Computed values

When Ca3GaO (space group Pm-3m) is calculated with DFT-PBEsol (remark: the magnetic order is undecided), the total magnetic moment per atom is 0.08 Bohr magnetons per atom. When the (021) surface of Li4Zn2InSbS8 (space group C2) is calculated with band alignment in G0W0 (on r²SCAN's bands) (remark: from the mean of two faces 1.7 eV apart; about 0.6 eV less on a face of like energy), the G0W0 ionization potential of the most stable surface is 7.48 eV and the electron affinity χ at the G_0W_0 level is 4.55 eV. We ran r²SCAN+rVV10 on ordered CsGe0.5Si0.5 (space group C2/c) and found that its V/N is 38.8 Å³/atom. We ran DFT-PBEsol on Zr6Sn2C (space group Fm-3m) and found that its bulk modulus K is 126 GPa. When V13O16 (space group I-43m) is calculated with DFT-r2SCAN, the total magnetic moment per atom is 0.00 Bohr magnetons per atom. We ran DFT-HSE06 on MgBeAlF7 (space group P2_1/c) and found that its total magnetic moment per atom is 0.00 Bohr magnetons per atom. When the (100) face of CdAl2SiAs4 (space group I-4) is calculated with r²SCAN+rVV10, the surface energy per unit area is 0.94 J m-2. We ran a learned potential, on a structure that the potential relaxed and DFT didn't on Fe3Rh2Ga (space group Immm) and found that its MLIP-relaxed volume (no DFT relaxation) is 12.82 Å³/atom, its MLFF formation energy E_form of the MLFF-optimised structure without DFT re-optimisation is -0.305 eV/atom and its energy relative to competing phases from a machine-learning potential, on a geometry optimized with the potential but not with DFT is 42 meV atom⁻¹. When the (010) face of Si5C5H2 (space group Cmc2_1) is calculated with r²SCAN+rVV10, the surface energy per unit area is 0.17 J m-2. When the (001) face of Y6Hf12Ga4N9 (space group C2/m) is calculated with DFT-r2SCAN, the surface energy per unit area is 1.96 J m-2. We ran r²SCAN+rVV10 on TiSi9C10 (space group P-4m2) and found that its modulus of elasticity in shear is 147 GPa and its Young's modulus E is 360 GPa. We ran DFT-r2SCAN on the (103) face of MgSnP2 (space group I-42d) and found that its surface energy per unit area is 0.86 J m-2. We ran DFT-r2SCAN on the (001) face of Ba2WO2N2 (space group P2_1/c) and found that its electron affinity (semilocal DFT) is 0.02 eV and its semilocal ionisation potential IP = E_vac − EV is 3.37 eV. When Al (space group Pm) (no spin) is calculated with DFT-r2SCAN, the V/N is 17.9 Å³/atom. In experiments on Al (Fm-3m), the volume is 16.60 Å³/atom (diffraction). We ran DFT-PBEsol on Ti7O3 (space group P63) and found that its formation energy per atom is -1.75 eV/atom. We ran DFT-r2SCAN on the (110) face of GdSn3 (space group Pm-3m) and found that its surface energy per unit area is 0.59 J m-2.